formula; symmetry; case; measured; functional; result
Rb2NaP; P6_3/mmc; -; -; r²SCAN; "unit cell dimension a 5.301 angstrom; c lattice constant 11.14 angstrom; density 2.756 g/cc; avg. NN distance rNN 3.306 angstrom; average nearest-neighbor distance around Rb (CN = 11) 3.599 angstrom"
chalcopyrite CuBSe2; -; under uniaxial strain of -1.5% in the [001] direction; -; r²SCAN; "unit cell dimension a 5.317 angstrom; c lattice constant 9.525 angstrom; density 5.730 g/cc; avg. NN distance rNN 2.160 angstrom; minimum distance from Cu to its nearest neighbors 2.384 angstrom; longest Cu–neighbour distance in the first coordination sphere 2.384 angstrom"
Li4SrN2; I4_1/amd; -; a = 3.822, c = 27.042 Å (tetragonal Li4SrN2 type, X-ray diffraction); GGA-PBEsol; "unit cell dimension a 3.787 angstrom; c lattice constant 26.70 angstrom; density 2.487 g/cc; avg. NN distance rNN 2.056 angstrom"
ordered Hf0.75Zr0.25GeSb; I4mm; at 4 GPa; -; r²SCAN; "unit cell dimension a 5.319 angstrom; c lattice constant 17.07 angstrom; density 9.658 g/cc; avg. NN distance rNN 2.801 angstrom; minimum distance from Hf to its nearest neighbors 2.834 angstrom; longest Hf–neighbour distance in the first coordination sphere 3.100 angstrom"
half-Heusler NbIrGe; F-43m; -; -; HSE; "unit cell dimension a 5.963 angstrom; density 11.21 g/cc; avg. NN distance rNN 2.582 angstrom"
ordered Cd0.75Zn0.25Te; P-4m2; -; -; r²SCAN; "unit cell dimension a 4.546 angstrom; c lattice constant 12.96 angstrom; density 5.658 g/cc; avg. NN distance rNN 2.775 angstrom"
SiSn; P63mc; -1.5% biaxial strain in the (0001) plane; -; HSE; "unit cell dimension a 4.182 angstrom; c lattice constant 20.95 angstrom; density 4.609 g/cc; avg. NN distance rNN 2.575 angstrom; minimum distance from Sn to its nearest neighbors 2.574 angstrom; longest Sn–neighbour distance in the first coordination sphere 2.607 angstrom"
RbO2Cl; Cmcm; (001)-plane biaxial strain: -1%; -; r²SCAN; "unit cell dimension a 6.286 angstrom; b-axis lattice constant 6.397 angstrom; c lattice constant 7.874 angstrom; density 3.208 g/cc; avg. NN distance rNN 1.914 angstrom; minimum distance from O to its nearest neighbors 1.573 angstrom"
Hg2ZnSSe2; P3m1; -; -; r²SCAN; "unit cell dimension a 4.159 angstrom; c lattice constant 20.84 angstrom; density 6.987 g/cc; avg. NN distance rNN 2.521 angstrom"
TiGeO4; Pmc2_1; -; -; r²SCAN; "unit cell dimension a 3.656 angstrom; b-axis lattice constant 8.544 angstrom; c lattice constant 4.856 angstrom; density 4.040 g/cc; avg. NN distance rNN 1.814 angstrom"
Ag2Cu2TiTe4; I-42m; (001)-plane biaxial strain: +1.5%; -; HSE; "unit cell dimension a 6.208 angstrom; c lattice constant 12.85 angstrom; density 6.043 g/cc; avg. NN distance rNN 2.655 angstrom; minimum distance from Ti to its nearest neighbors 2.636 angstrom; longest Ti–neighbour distance in the first coordination sphere 2.636 angstrom"
Co2NiCu3Sn6; R-3; at 16 GPa; -; r²SCAN; "unit cell dimension a 6.690 angstrom; c lattice constant 14.65 angstrom; density 9.471 g/cc; avg. NN distance rNN 2.468 angstrom; minimum distance from Sn to its nearest neighbors 2.497 angstrom; longest Sn–neighbour distance in the first coordination sphere 2.590 angstrom"
NaLiCuPS4; I-4; -; -; r²SCAN; "unit cell dimension a 6.000 angstrom; c lattice constant 8.704 angstrom; density 2.678 g/cc; avg. NN distance rNN 2.234 angstrom; minimum distance from Li to its nearest neighbors 2.469 angstrom; longest Li–neighbour distance in the first coordination sphere 2.469 angstrom"
CuAlS2; P63/mmc; -; CuAlS2 (chalcopyrite, I-42d): density 3.47 g/cm³; r²SCAN; "unit cell dimension a 3.538 angstrom; c lattice constant 13.66 angstrom; density 3.470 g/cc; avg. NN distance rNN 2.202 angstrom; minimum distance from S to its nearest neighbors 2.132 angstrom; longest S–neighbour distance in the first coordination sphere 2.132 angstrom"
TiCuAl2; P4/mmm; -; -; r²SCAN; "unit cell dimension a 3.923 angstrom; c lattice constant 3.753 angstrom; density 4.753 g/cc; avg. NN distance rNN 2.715 angstrom"
Co3Ni; Pm-3m; at 6 GPa; -; r²SCAN; "unit cell dimension a 3.468 angstrom; density 9.374 g/cc; avg. NN distance rNN 2.452 angstrom; minimum distance from Co to its nearest neighbors 2.452 angstrom; longest Co–neighbour distance in the first coordination sphere 2.452 angstrom; relative change in volume ΔV/V0 -2.517 %"
ordered GaP0.8Sb0.2; Cm; -; -; HSE; "unit cell dimension a 13.11 angstrom; b-axis lattice constant 3.955 angstrom; c lattice constant 9.694 angstrom; density 4.510 g/cc; avg. NN distance rNN 2.389 angstrom; lattice angle β of the conventional cell 119.5 degrees"
La4O4TeS; Cmmm; (100)-plane biaxial strain: -0.8%; -; r²SCAN; "unit cell dimension a 5.765 angstrom; b-axis lattice constant 12.80 angstrom; c lattice constant 5.691 angstrom; density 6.161 g/cc; avg. NN distance rNN 2.586 angstrom; minimum distance from La to its nearest neighbors 2.366 angstrom"
SrAu2AgGe; Imm2; -; -; r²SCAN; "unit cell dimension a 4.545 angstrom; b-axis lattice constant 4.584 angstrom; c lattice constant 10.67 angstrom; density 9.887 g/cc; avg. NN distance rNN 2.703 angstrom"
MgBeGe2P4; I-4; -; -; r²SCAN; "unit cell dimension a 5.427 angstrom; c lattice constant 10.71 angstrom; density 3.183 g/cc; avg. NN distance rNN 2.282 angstrom"
MgTa3B8; P6/mmm; -; -; GGA-PBEsol; "unit cell dimension a 3.069 angstrom; c lattice constant 13.49 angstrom; density 9.864 g/cc; avg. NN distance rNN 1.991 angstrom"
Nb2Ni; I4/mcm; -; -; r²SCAN; "unit cell dimension a 6.205 angstrom; c lattice constant 4.855 angstrom; density 8.689 g/cc; avg. NN distance rNN 2.565 angstrom"
ordered In0.5Al0.5P0.75Sb0.25; R3m; -; -; HSE; "unit cell dimension a 4.143 angstrom; c lattice constant 40.58 angstrom; density 4.114 g/cc; avg. NN distance rNN 2.463 angstrom; minimum distance from P to its nearest neighbors 2.360 angstrom; longest P–neighbour distance in the first coordination sphere 2.549 angstrom"
ordered CaS0.5Se0.5; R-3m; under uniaxial strain of +1.5% in the [0001] direction; -; r²SCAN; "unit cell dimension a 4.101 angstrom; c lattice constant 20.49 angstrom; density 3.192 g/cc; avg. NN distance rNN 2.902 angstrom; minimum distance from Ca to its nearest neighbors 2.885 angstrom; longest Ca–neighbour distance in the first coordination sphere 2.954 angstrom"